Compound, Symmetry, System, Theory, Result, experiment
Li3TaO4, Pmn21, +1% uniaxial strain along [001], DFT-PBE, calculated energy band gap 5.43 eV, "unstrained Li3TaO4 (alloy, Fm-3m): band gap = 4.65 eV"
cadmium copper aluminum oxide CdCuAl₄O₈, F4̄3m, -, SevenNet-0 (machine-learned potential), V/N 10.3 A^3/atom, -
TiBiO3, Pm-3m, -, DFT-PBEsol, formation energy -2.05 eV atom⁻¹, -
BaNaAgSnSe₄, C2, under 1 GPa, DFT-PBE, unit cell dimension a 10.55 angstrom; b lattice parameter 8.302 angstrom; cell parameter along the c axis 7.468 angstrom; ρ_calc 5.035 g/cm^3; ⟨d_NN⟩ 2.720 angstrom; shortest center-to-vertex distance in the Ba coordination polyhedron 3.437 angstrom, -
PdIrGeSi, Pm, -, DFT-PBEsol, formation energy -0.57 eV atom⁻¹, -
cubic niobium stannide, -, -, DFT-PBEsol, ρ_calc 9.093 g/cm^3; ⟨d_NN⟩ 2.705 angstrom; unit cell dimension a 5.256 angstrom; mean bond length between the Sn site and its 12 nearest neighbours 2.938 angstrom, "density = 8.95 g/cm³ (Cr3Si type), a = 5.29 Å (X-ray diffraction)"
Ag3Sb, Pmm2, +1.5% biaxial strain in the (001) plane, DFT-PBE, density of states N(E) averaged over approximately E_F ± 0.2 eV 0.302 states/eV per atom; mean carrier speed at the Fermi energy 9.256 10⁵ m/s, -
zinc-blende aluminum nitride, -, -, DFT-r2SCAN, ρ_calc 3.268 g/cm^3; ⟨d_NN⟩ 1.891 angstrom; unit cell dimension a 4.367 angstrom; mean bond length between the N site and its 4 nearest neighbours 1.891 angstrom, "a = 4.38 Å (zincblende); AlN (hexagonal, P63mc): density = 3.2 g/cm³"
Ga₂SiO₅, Pnnm, "(010) biaxial strain, ε = +0.5%", SevenNet-l3i5+D3(BJ) (machine-learned potential), E_strained − E_unstrained 0.440 meV per atom; direction-averaged in-plane stress σ_ip (positive for tension) 1.180 GPa, -
WMoN2, Pmm2, "+1.5% uniaxial strain along [010], other dimensions held", DFT-r2SCAN, density of states N(E) averaged over approximately E_F ± 0.2 eV 0.509 states/eV per atom; mean carrier speed at the Fermi energy 5.425 10⁵ m/s; E_strained − E_unstrained 5.119 meV per atom; uniaxial stress σ (positive in tension) 10.71 GPa, -
ordered MoS₁.₅Te₀.₅, P6̄m2, "(0001) biaxial strain, ε = +2%", PBE+D3(BJ), strain component in the direction normal to (0001) -0.710 %, -
Sc4TiN4P, Cm, -, DFT (LDA), density of states N(E) averaged over approximately E_F ± 0.2 eV 0.205 states/eV per atom, -
VSe (vanadium monoselenide), Cmcm, "ε_biax = +3% in the (001) plane, all other strains zero", DFT-PBEsol, magnetic moment per atom 0.00 μ_B/atom, -
Hg2HfSe4, I-4, -, PET-OMAD-S (machine-learned potential), formation energy -0.51 eV atom⁻¹, -
MoSi2-type Hf2Cu, I4/mmm, +1.2% uniaxial strain along [001], RPBE, density of states N(E) averaged over approximately E_F ± 0.2 eV 0.488 states/eV per atom; mean carrier speed at the Fermi energy 4.074 10⁵ m/s, -
InGa3P4, R3m, "+2.4% uniaxial strain along [1-100], other dimensions held", DFT (LDA), harmonic average of the effective mass of holes over crystal directions 0.187 m0; E_strained − E_unstrained 5.676 meV per atom; uniaxial stress σ (positive in tension) 3.528 GPa, -